DFT results

Crystal; Space group; Functional; Result; measured
copper nickel oxide CuNiO2; C2/m; r2SCAN+U; "largest atomic magnetic moment 1.63 μ_B; magnetic energy difference ΔE = E_other − EFM (lowest-energy other order) -69.7 meV per magnetic atom"; -
cesium rubidium manganese chloride Cs2RbMnCl6; C2/m; r2SCAN+rVV10; calculated Eg 0.5 eV; -
tantalum nickel phosphide Ta4NiP; I422; r2SCAN; "ρ 14.62 g/cm^3; cohesive energy Ec 7.27 eV atom⁻¹; density of states at the Fermi level 0.503 per eV per atom"; -
delafossite silver iron oxide; R-3m; HSE06; calculated Eg 2.4 eV; optical gap = 1.82 eV (3-layer polytype, powder, diffuse reflectance)
Hf2NbV6; I41/amd; PBE; "ρ 8.75 g/cm^3; formation energy ΔEcp relative to the most competing phases 25 meV/atom; cohesive energy Ec 5.78 eV atom⁻¹; density of states at the Fermi level 2.21 per eV per atom"; -
intermetallic Mn3Ni5Be8; I4/mmm; r2SCAN+rVV10; atomic volume 9 A^3/atom; -
FeOBr; Pca21; r2SCAN+U+rVV10; magnetic energy difference ΔE = E_other − EFM (lowest-energy other order) -197.3 meV per magnetic atom; -
sodium lutetium telluride NaLuTe2; P63/mmc; r2SCAN+rVV10; "ρ 6.11 g/cm^3; formation energy ΔEcp relative to the most competing phases 37 meV/atom; cohesive energy Ec 4.14 eV atom⁻¹"; -
Co2(AsO4)F; I41/amd; r2SCAN+U; "largest atomic magnetic moment 2.62 μ_B; saturation magnetisation μ_0M_s 0.00 T; magnetic energy difference ΔE = E_other − EFM (lowest-energy other order) -11 meV per magnetic atom"; -
Gd2Cl3; C2/m; r2SCAN; magnetic moment 0.0 μB/atom; -
KAuTe; P63/mmc; r2SCAN+rVV10; atomic volume 30 A^3/atom; volume = 30.36 Å³/atom (diffraction)
intermetallic Fe4CoIr3; Im-3m; r2SCAN; magnetic moment 2.2 μB/atom; -
sodium copper sulfide Na2Cu4S3; P-31m; r2SCAN+rVV10; formation enthalpy -0.5 eV atom⁻¹; -
Nb2BS; P63/mmc; PBE; B0 186 GPa; -
KGe2I5; I4/mcm; r2SCAN+rVV10; calculated Eg 1.2 eV; -
CsAgCl2; C2/c; r2SCAN; formation enthalpy -1.5 eV atom⁻¹; -
Mg4AlSbTe4; R3m; r2SCAN; "ρ 3.82 g/cm^3; formation energy ΔEcp relative to the most competing phases 29 meV/atom; cohesive energy Ec 3.08 eV atom⁻¹"; -
Cs2LiBi; Cmcm; HSEsol; magnetic moment 0.0 μB/atom; -
TlBiCu2O4; Imm2; r2SCAN; calculated minimum direct energy gap 1.03 eV; -
intermetallic Mg5PbBi2; R-3m; PET-OMAD; thermal pressure coefficient at room temperature from a machine-learning potential 2.05 MPa/K; -
indium sesquiselenide (In2Se3); R3m; r2SCAN; calculated minimum direct energy gap 1.12 eV; band gap = 1.25 eV (alpha (3R), rhombohedral layered, 300 K, scanning tunnelling spectroscopy)
caesium hexafluoroantimonate (CsSbF6); R-3; HSE06; calculated Eg 7.9 eV; -
strontium manganese oxide Sr2Mn2O5; Pbam; r2SCAN; calculated minimum direct energy gap 1.64 eV; -
ScCu2; I4/mmm; r2SCAN; B0 112 GPa; -
intermetallic TiNi2Be3; Pmn21; r2SCAN; "ρ 5.42 g/cm^3; cohesive energy Ec 4.69 eV atom⁻¹"; -
intermetallic V4W3Re5; P4/mmm; r2SCAN; formation enthalpy -0.3 eV atom⁻¹; -
intermetallic Li5Ga2; R-3m; PBE; formation enthalpy -0.3 eV atom⁻¹; -
NiAs-type nickel bismuthide; -; r2SCAN+rVV10; "ρ 11.73 g/cm^3; cohesive energy Ec 3.73 eV atom⁻¹; density of states at the Fermi level 0.616 per eV per atom"; -
calcium aluminum silicide CaAl2Si2; P-3m1; r2SCAN; formation enthalpy -0.4 eV atom⁻¹; -
Ba2LaAl2NbO9; P-3m1; Slack's formula on r2SCAN's elastic constants; Slack-model lattice thermal conductivity κL at room temperature 16.5 W/(m·K); -
scandium mercury carbide Sc3Hg4C; P21/m; r2SCAN; "ρ 9.71 g/cm^3; formation energy ΔEcp relative to the most competing phases 18 meV/atom; cohesive energy Ec 3.09 eV atom⁻¹; density of states at the Fermi level 0.59 per eV per atom"; -
intermetallic Pd3Bi; Pm-3m; r2SCAN; atomic volume 17 A^3/atom; -